{"formula": "WIr2Co", "sg": "Ama2", "xc": "RPA@r2SCAN", "remark": "doubtful: it includes the strain energy of another functional's geometry", "formation enthalpy [eV/atom]": -0.22}
{"formula": "Ag1 Cu8 In3", "sg": "#8", "case": "neutral In vacancy (V(In)) (next to 1 Ag, 12 Cu and 3 In), supercell of 36 atoms", "xc": "DFT-LDA", "near-Fermi-level density of states (DOS, window half-width ≈ 0.4 eV) [states/eV per atom]": 0.353}
{"formula": "Cl5 Cs2 Tl1 (100)", "sg": "#107", "case": "thickness t = 7.7 Å", "xc": "DFT (PBEsol)", "CBM depth below vacuum [eV]": 4.67}
{"formula": "NiNb2S6", "sg": "C2/m", "xc": "r2SCAN+rVV10", "lattice parameter along the a axis [Å]": 11.91, "unit cell dimension b [Å]": 3.281, "cell length c [Å]": 9.877, "ρ [g/cm³]": 4.248, "average nearest-neighbour interatomic distance [Å]": 2.318, "angle β between the conventional lattice vectors a and c [degrees]": 117.8}
{"formula": "Cl3 Ti1", "sg": "#15", "xc": "OFR2", "largest local magnetic moment (spin contribution) [μB]": 0.841}
{"formula": "Ga3 La1 Zn1", "sg": "#107", "case": "Al replacing Ga (Al(Ga)) (5-fold site), sublattice concentration 1/15", "xc": "r2SCAN meta-GGA", "lattice parameter along the a axis [Å]": 4.372, "cell length c [Å]": 10.42, "mean dopant–neighbour distance over the 5 closest atoms [Å]": 2.588, "ΔV_atom/V_atom [%]": 0.278}
{"formula": "tetragonal GeP", "sg": "I4mm", "xc": "HSE06 hybrid DFT", "near-Fermi-level density of states (DOS, window half-width ≈ 0.2 eV) [states/eV per atom]": 0.177, "average band velocity magnitude at EF [10⁵ m/s]": 16.90}
{"formula": "Fe3 Ge1", "sg": "#221", "xc": "AM05", "near-Fermi-level density of states (DOS, window half-width ≈ 0.4 eV) [states/eV per atom]": 0.970, "DOS spin polarization near EF [%]": -56.52, "largest local magnetic moment (spin contribution) [μB]": 2.103, "experiment": "ordered moment = 2.2 μB (for Fe, by magnetisation measurements)"}